First-principles data

r2SCAN+D4 predicts that L12 ScAl3 in Pm-3m has a cell length a of 4.072 angstrom. Measurements on it find a = 4.1 Å (Cu3Au type).

r2SCAN+D3 predicts that monoclinic GaTlSe2 (remark: D3 may have made this false) has an average volume per atom of 28.5 Å3/atom. In the lab, it shows a volume of 28.00 Å³/atom (diffraction).

revPBE+D3 gives ilmenite TiMgO3 a bulk modulus of 169 GPa. In experiments on it, the bulk modulus is 161 GPa (single crystal, high-pressure single-crystal X-ray diffraction).

vdW-DF3-opt2 gives rocksalt CaO an E_f of -3.23 eV atom⁻¹. When it is measured, the formation enthalpy is -635.1 kJ/mol (cubic, 298 K).

RPBE predicts that cubic Mg2Ge has an E_f of -0.26 eV atom⁻¹. Experimentally, it has a formation enthalpy of -115.2 kJ/mol, or -0.398 eV/atom (cubic, 298 K).

MS2 gives K3Ta2AsS11 in Cc a cell length a of 14.371 angstrom, a b of 12.756 angstrom, a c lattice constant of 9.611 angstrom and an angle between the a and c axes of 99.38 degrees.

PBE gives phenacite (Be2SiO4) an elastic constant C33 of 369 GPa, an elastic constant C44 of 85.0 GPa and an elastic constant C66 of 89.6 GPa. In the lab, Be2SiO4 (R-3) shows a C33 of 391 GPa (phenacite, single crystal, 298 K) and a C44 of 91.4 GPa.

LDA gives half-Heusler CoTiSb a bulk modulus of 168 GPa.